Computed values

## VZn<sub>2</sub>Ga intermetallic in C2/m
r2SCAN+SOC results
V/N: 14 Å³ per atom

## SnSiGe<sub>2</sub> in P3m1
PET-OMat-S (machine-learned potential) results
V/N: 26 Å³ per atom

## YBi<sub>2</sub>O<sub>4</sub>Br in P4/mmm
PET-MAD-S 1.6 (machine-learned potential) results
V/N: 17 Å³ per atom
experiment: volume 17.10 Å³/atom (diffraction)

## CaZnPN in P4/nmm
PBEsol results
V/N: 15 Å³ per atom